## MgAl2Se4 (space group Ima2), Ima2 order
HSE06 results
theoretical band gap: 2.5 eV

## tetragonal pentaerythritol (C5H12O4)
MS-B86bl results
theoretical band gap: 5.9 eV

## C4H4GaI3N2 (space group P-1)
GLLB-SC results
theoretical band gap: 3.7 eV

## Cu2CaSiSSe3 (space group Cm)
PBEsol results
theoretical band gap: 1.2 eV

## SnPb3O6 (space group R3)
DD-PBE0 results
theoretical band gap: 3.0 eV

## demicheleite-(Br) (BiSBr), +3.6% biaxial strain in the (010) plane
HSE06@PBE results
theoretical band gap: 2.8 eV
experiment: unstrained BiSBr (Pnma): band gap = 1.95 eV (experimental value quoted from Springer Materials)

## Y2Mo2O7 pyrochlore, +1% biaxial strain in the (001) plane
PBEsol results
theoretical band gap: 0.0 eV

## In4Ga3P5Sb2 (space group R3m)
WC results
theoretical band gap: 0.0 eV

## Cd3Mg2S3Te2 (space group I-4m2)
HSE06 results
theoretical band gap: 1.9 eV

## PdIn2F5 (space group P4/mmm), +2% biaxial strain in the (001) plane
LDA results
theoretical band gap: 0.0 eV

## NaMg4PAs2 (space group P4/mmm)
HSE06 results
theoretical band gap: 1.4 eV

## Ti6SiC2F6 (space group P-31m)
PBEsol+DMFT results
theoretical band gap: 0.0 eV

## C5H5NS3 (space group P-1)
rVV10 results
theoretical band gap: 1.1 eV

## Ag2HgSnSTe3 (space group Cm), +0.8% biaxial strain in the (010) plane
PBEsol0 results
theoretical band gap: 0.9 eV

## CsMg2Cd2As3 (space group Pmmm)
HSE06 results
theoretical band gap: 1.3 eV

## Y2VAsO8 (space group I-4)
r2SCAN0 results
theoretical band gap: 5.7 eV

## InB2N3 (space group P63/m), at 1 GPa
B1WC results
theoretical band gap: 3.0 eV

## C2H2N4O12 (space group P21/c), +2.4% biaxial strain in the (010) plane
DD-RSH-CAM results
theoretical band gap: 9.6 eV

## CaAgTeF (space group P4/nmm), +1% uniaxial strain along [001], other dimensions held
TASK results
theoretical band gap: 2.6 eV

## MnSn2TaO8 (space group Imm2)
HSE06 results
remark: doubtful
theoretical band gap: 0.6 eV

## C40 VSi2 (space group P6222), -0.5% biaxial strain in the (11-20) plane
PBEsol results
theoretical band gap: 0.0 eV
experiment: unstrained VSi2 (P6222): band gap = 0 eV (a metal, no gap)

## AgPd2Sn4 (space group R-3m)
MS1 results
theoretical band gap: 0.0 eV

## Li8Si (space group I4/mmm)
vdW-DF results
theoretical band gap: 0.0 eV

## LiAuH2S2 (space group Pm), at 9 GPa
HSE06 results
theoretical band gap: 1.8 eV